Simulation summary

According to PET-OMAD-S (machine-learned potential), Rb2MgCdAs2 (space group P-4m2) has a volume of 28 Å³ per atom.

At the GGA-PBEsol level, BeZn3S4 (space group P-43m) shows a volume of 18 Å³ per atom.

According to optB88-vdW, NaCl-type indium arsenide has a volume of 24 Å³ per atom. In experiments on InAs (F-43m), the volume is 27.79 Å³/atom (diffraction).

According to PET-OMat-S (machine-learned potential), TiNb2Mn3 (space group P4/mmm) has a volume of 14 Å³ per atom.

According to PET-OMAD-S (machine-learned potential), BePbSn2Te4 (space group P2/m) has a volume of 28 Å³ per atom.

At the GGA-PBEsol level, HfTaAl2 (space group Cmmm) shows a volume of 17 Å³ per atom.

At the PBEsol+U level, MgBeZn2Te4 (space group P3m1) shows a volume of 28 Å³ per atom.

According to WC, ZrPdGa (space group P-6m2) has a volume of 17 Å³ per atom.

At the r²SCAN level, CdMg3SeTe3 (space group Amm2) shows a volume of 32 Å³ per atom.

At the MACE-MPA-0 (machine-learned potential) level, InGa4AlSb6 (space group P3m1) ([11-20] axis strained uniaxially by -4.5%) shows a volume of 30 Å³ per atom.

At the r2SCAN+SOC level, TiV2Si6 (space group C222) shows a volume of 13 Å³ per atom.

According to HSE06+D3(BJ), ZrTiSnS6 (space group Cm) has a volume of 21 Å³ per atom.

At the r²SCAN level, Ba3Mg5Ge4 (space group P-43m) shows a volume of 30 Å³ per atom.

At the r2SCANh level, KYIn2I6 (space group R3) shows a volume of 47 Å³ per atom.

According to OFR2, NiIn2 (space group Fm-3m) has a volume of 19 Å³ per atom.

At the DFT-LDA level, In4C3 (space group R-3m) shows a volume of 16 Å³ per atom.

At the MACE-MPA-0 (machine-learned potential) level, Sc2C (discandium carbide) (space group R-3m) shows a volume of 17 Å³ per atom.

At the r²SCAN level, PdSnSb2 (space group Cmmm) shows a volume of 25 Å³ per atom.

At the HSE level, In2Ga3Sb3As2 (space group R3m) shows a volume of 29 Å³ per atom.

According to optB86b-vdW, Hf2Zr2CN3 (space group P-3m1) has a volume of 12 Å³ per atom.

According to r²SCAN, MgTaGe (space group P4/nmm) has a volume of 19 Å³ per atom.

According to r²SCAN, Mg2Sc2MoWO8 (space group C2/m) (pressure: 10 GPa) (remark: not the ground state) has a volume of 11 Å³ per atom.

At the MACE-MPA-0 (machine-learned potential) level, Zr4CdGa (space group I422) shows a volume of 22 Å³ per atom.

According to SevenNet-0 (machine-learned potential), NiZnGe (space group Pmmm) has a volume of 15 Å³ per atom.

At the MACE-MPA-0 (machine-learned potential) level, CaGeTe2 (space group Pm) shows a volume of 31 Å³ per atom.

At the r²SCAN level, Pd4Zn2GaSn (space group P4/mmm) shows a volume of 15 Å³ per atom.

According to r²SCAN, In2GaAlSbP3 (space group P1) has a volume of 25 Å³ per atom.

At the r²SCAN level, W2ZnO4 (space group Fd-3m) shows a volume of 11 Å³ per atom.

According to r²SCAN, Cs2Ge2O3 (space group R-3m) has a volume of 24 Å³ per atom.

At the MACE-MPA-0 (machine-learned potential) level, Sc2ZnGeN4 (space group I-4) (under biaxial strain of +2.4% in the (110) plane) shows a volume of 13 Å³ per atom.

At the r2SCAN+SOC level, ZnRh2In (space group Fm-3m) shows a volume of 15 Å³ per atom.

At the MACE-MPA-0 (machine-learned potential) level, TiFeCoSi (space group F-43m) shows a volume of 11 Å³ per atom.